Simulation summary

Q: What does r2SCAN give for the lithium manganese tin selenide Li2MnSnSe4 (space group I-4)?
A: The shear modulus is 14 GPa and the tensile modulus is 36 GPa.

Q: What does r²SCAN+rVV10 give for the cadmium zinc oxide CdZn2O3 (space group Cc)?
A: The shear modulus is 28 GPa and the tensile modulus is 79 GPa.

Task: estimate the r2SCAN result for B20 RhSn.
Answer: shear modulus 63 GPa and tensile modulus 166 GPa

Q: What does r²SCAN+U give for the calcium molybdenum oxide CaMoO3 (space group Pnma)?
A: The shear modulus is 83 GPa and the tensile modulus is 216 GPa.

Q: What does r²SCAN+rVV10 give for Ni2SbTe (space group P-6m2)?
A: The shear modulus is 50 GPa and the tensile modulus is 132 GPa.

Q: What does r²SCAN+rVV10 give for α-hafnium oxide phosphate?
A: The shear modulus is 56 GPa and the tensile modulus is 138 GPa.

Q: What does r2SCAN give for the manganese iron phosphide MnFeP2 (space group Pmc21)?
A: The shear modulus is 128 GPa and the tensile modulus is 298 GPa.

Q: What does r2SCAN give for the scandium indium sulfide ScIn3S6 (space group R3)?
A: The shear modulus is 30 GPa and the tensile modulus is 80 GPa.

Q: What does r2SCAN give for Ti4NbIn3 intermetallic (space group P4/mmm)?
A: The shear modulus is 44 GPa and the tensile modulus is 117 GPa.

Task: estimate the PBEsol result for L21 HoCu2In.
Answer: shear modulus 46 GPa and tensile modulus 120 GPa

When GeTe (R3m) is measured, the shear modulus is 20 GPa (resonant ultrasound spectroscopy at room temperature) and the Young's modulus is 50.9 GPa (resonant ultrasound spectroscopy at room temperature).
Q: What does r2SCAN give for germanium telluride (space group Pnma)?
A: The shear modulus is 11 GPa and the tensile modulus is 28 GPa.

Task: estimate the r²SCAN+rVV10 result for the copper hafnium telluride Cu3HfTe4 (space group P-43m).
Answer: shear modulus 18 GPa and tensile modulus 47 GPa